PBE gives SnSiGe in Cm (-0.8% biaxial strain in the (100) plane) a longest distance from Ge to its first shell of neighbours of 2.679 Å and a strain normal to the (100) plane of 0.366 %.
When SiO2 (phase not stated) is measured, the band gap is 9.0 eV (300 K). PBE predicts that beta-cristobalite SiO2 in Fd-3m, no. 227 has a calculated band gap of 5.4 eV.
PBE predicts that NiPtCo6Fe6 in P4mm, no. 99 (-0.5% biaxial strain in the (100) plane) has a calculated band gap of 0.0 eV.
Experiment gives HfSiO4 (phase not stated) an electronic permittivity of 3.8. PBE predicts that hafnon (HfSiO4) has a lowest optical phonon at the zone centre (negative if imaginary) of 144.6 cm⁻¹, a mean electronic relative permittivity of 3.926, a long-wavelength refractive index (mean over directions) of 1.982 and a birefringence (extraordinary less ordinary index) of 0.063.
r2SCAN+rVV10 gives a sheet of Ge3S2Se4 (remark: doubtful: the gap is so narrow that the bands may be crossed or inverted) a calculated smallest direct gap of 0.130 eV.
PBEsol gives SnCuNi2 in Fm-3m, no. 225 (+2.4% uniaxial strain along [111]) a density of states within about 0.2 eV of the Fermi level of 0.559 states/eV per atom, a mean Fermi velocity of 5.975 10⁵ m/s, an energy relative to the unstrained cell of 4.485 meV/atom and a uniaxial stress, positive in tension of 4.681 GPa.
PBE gives Bi2Mg4BrCl in P2/m, no. 10 a Poisson's ratio (Hill average) of 0.370, a longitudinal speed of sound in a polycrystal of 3.400 km/s, a transverse speed of sound in a polycrystal of 1.545 km/s and an elastic Debye temperature of 159.9 K.
rigid-ion Morse (force field) predicts that ordered Sn0.75Ge0.25O2 in Pmmm, no. 47 has a volume of 11 Å³ per atom.
PBE+D3(BJ) predicts that ordered ZnS0.5Se0.5 in P3m1, no. 156 (-0.5% biaxial strain in the (0001) plane) has a mean electron mass of 0.15 electron masses.
HSE06@PBE gives MoW3Se4Te4 in P3m1, no. 156 a calculated band gap of 0.7 eV.
Experiment gives CdS (F-43m) a highest zone-centre phonon of 246 cm⁻¹ (film, 4.1 nm, 100 K, in situ resonant Raman). Stillinger-Weber (force field) predicts that greenockite (CdS) (-2.4% biaxial strain in the (0001) plane, other dimensions held) (remark: without LO-TO splitting) has a top optical phonon of 399 cm⁻¹.
MACE-MPA-0 (machine-learned potential) predicts that Ti2TaCN2 in P3m1, no. 156 has a lowest optical phonon at the zone centre (negative if imaginary) of 100.3 cm⁻¹.